Computed values

SnGe₃Se₈ (P4̄)
functional: MVS
calculated minimum direct band gap: 2.248 eV

BaAu₂SiTe₃Se (P1), under uniaxial strain of +1.6% in the [100] direction, other dimensions fixed
functional: LDA
calculated minimum direct band gap: 0.864 eV

Rb₄PdPtH₄ (Cmmm)
functional: HSE
calculated minimum direct band gap: 1.806 eV

SrMg₂Bi₂ (I4/mmm)
functional: MN12-SX
calculated minimum direct band gap: 0.931 eV

Cs₄Sn₃PbSb₄ (P3m1), (101̄0) biaxial strain, ε∥ = -2.4%, ε⊥ = 0
functional: HSE
calculated minimum direct band gap: 0.581 eV
E(ε) − E(0): 8.056 meV per atom
mean in-plane stress (negative in compression): -1.362 GPa

Sr₂MgTe₃ (P3̄m1)
functional: DD-r²SCANH
calculated minimum direct band gap: 3.481 eV

AsSCl (P3m1), on the lattice of SbSCl
functional: HSE06+D3(BJ)
calculated minimum direct band gap: 2.102 eV

silicon ditelluride (Ibam)
functional: HSE12s
calculated minimum direct band gap: 0.876 eV

Sc₂InN₃ (I4/mmm), (001) biaxial strain, ε∥ = +2.25%, ε⊥ = 0
functional: HLE17
calculated minimum direct band gap: 0.999 eV

MgZn₃Se₃Te (Amm2)
functional: DD-r²SCANH
calculated minimum direct band gap: 2.645 eV

YScIn₂N₄ (R3̄m), ε_[0001] = +1.6%, uniaxial
functional: DD-r²SCANH
calculated minimum direct band gap: 3.091 eV

CaAg₂SnTe₄ (I4̄2m)
functional: HSE
calculated minimum direct band gap: 1.357 eV
directionally averaged hole effective mass (harmonic mean): 0.361 m0

MgB₂C₂ (Pnnm), shear strain of +3.6% between the [010] and [001] directions
functional: LDA
calculated minimum direct band gap: 1.676 eV

Zr₂TiSe₄S₂ (C2/m)
functional: HSE06+D3(BJ)
calculated minimum direct band gap: 0.939 eV

Pb2MgS2Se (P-3m1)
functional: r²SCAN
calculated minimum direct band gap: 1.232 eV

HZO (I4̄m2), at 7.5 gigapascals
functional: LDA
calculated minimum direct band gap: 4.209 eV

Cd3Hg2Zn3S8 (P3m1), at 3 GPa
functional: HSE
calculated minimum direct band gap: 1.675 eV

SrCaMgS₃ (C2/c)
functional: LDA
calculated minimum direct band gap: 2.866 eV

silver aluminum sulfide (P3m1), biaxially strained by +1.5% in the (0001) plane
functional: HSE
calculated minimum direct band gap: 3.013 eV
lab value: unstrained AgAlS2 (chalcopyrite, I-42d): band gap 3.13 eV

SiCl₃ (R3̄), at 4 gigapascals
functional: RS-DDH
calculated minimum direct band gap: 7.697 eV

Au₂AsPS₈ (C2)
functional: r²SCAN+D3(BJ)
calculated minimum direct band gap: 0.984 eV

chalcopyrite copper indium sulfide (I4̄2d), biaxially strained by -3% in the (100) plane
functional: r²SCAN
calculated minimum direct band gap: 0.376 eV
lab value: unstrained CuInS2 (chalcopyrite, I-42d): band gap 1.53 eV (single crystal, 300 K, spectroscopic ellipsometry)

Cd₄Hg₂S₄TeSe (P1)
functional: PBEsol0
calculated minimum direct band gap: 1.650 eV

HgCd2S3 (I-4m2)
functional: HSE
calculated minimum direct band gap: 1.488 eV